Compound; Space group; Theory; Remark; Result; measured
SrGeO2(OH)2; Fdd2; HSE06; -; calculated minimum direct energy gap 5.68 eV; -
scandium(III) telluride (Sc2Te3); Fddd, orthorhombic; HSE06; -; "calculated minimum direct energy gap 0.60 eV; bandgap calculated with spin–orbit coupling (SOC) 0.25 eV"; -
Cs11Sb3O13; P1, triclinic; HSE06; -; calculated minimum direct energy gap 2.16 eV; -
tetragonal barium peroxide; I4/mmm, tetragonal; HSE06; -; "calculated minimum direct energy gap 3.84 eV; bandgap calculated with spin–orbit coupling (SOC) 3.83 eV"; -
zinc tantalate (ZnTa2O6); P321, trigonal; r2SCANh; -; "calculated minimum direct energy gap 4.75 eV; calculated density 8.43 g/cm³; decomposition energy (negative if stable) 38 meV atom⁻¹"; ZnTa2O6 (Pbcn): band gap 4.36 eV
Rb4SnGeSi2; I-4, tetragonal; HSE06; -; "calculated minimum direct energy gap 1.72 eV; bandgap calculated with spin–orbit coupling (SOC) 1.56 eV"; -
BaNb8O14; Pbam, orthorhombic; HSE06; -; "calculated minimum direct energy gap 0.90 eV; calculated density 6.46 g/cm³; decomposition energy (negative if stable) -26 meV atom⁻¹"; -
Na4Mg4RuBi3; P-1, triclinic; r2SCAN; -; calculated minimum direct energy gap 0.27 eV; -
lanthanum oxyfluoride (LaOF); Pnma, orthorhombic; HSE06; -; "calculated minimum direct energy gap 6.55 eV; bandgap calculated with spin–orbit coupling (SOC) 6.09 eV"; -
CuScW2O8; C2/c; r2SCAN; -; calculated minimum direct energy gap 1.09 eV; -
Zr(TeO3)2; P21/c; HSE06; -; calculated minimum direct energy gap 4.81 eV; -
tantalum borate (TaBO4); I41/a, tetragonal; HSE06; -; "calculated minimum direct energy gap 4.90 eV; bandgap calculated with spin–orbit coupling (SOC) 4.72 eV"; -
lithium gallate (LiGaO2); Pnma, orthorhombic; HSE06; -; calculated minimum direct energy gap 4.97 eV; LiGaO2 (Pna21): band gap 5.6 eV (powder, optical band gap)
RbTb2AsTe2; P-3m1; HSE06; 4f levels left out; "calculated minimum direct energy gap 1.86 eV; bandgap calculated with spin–orbit coupling (SOC) 0.48 eV"; -
K7BaSbTe3; Immm, orthorhombic; HSE06; -; "calculated minimum direct energy gap 1.61 eV; bandgap calculated with spin–orbit coupling (SOC) 1.52 eV"; -
CaCu2O4; Pbcm, orthorhombic; HSE06; -; "calculated minimum direct energy gap 2.27 eV; calculated density 4.75 g/cm³; decomposition energy (negative if stable) 35 meV atom⁻¹"; -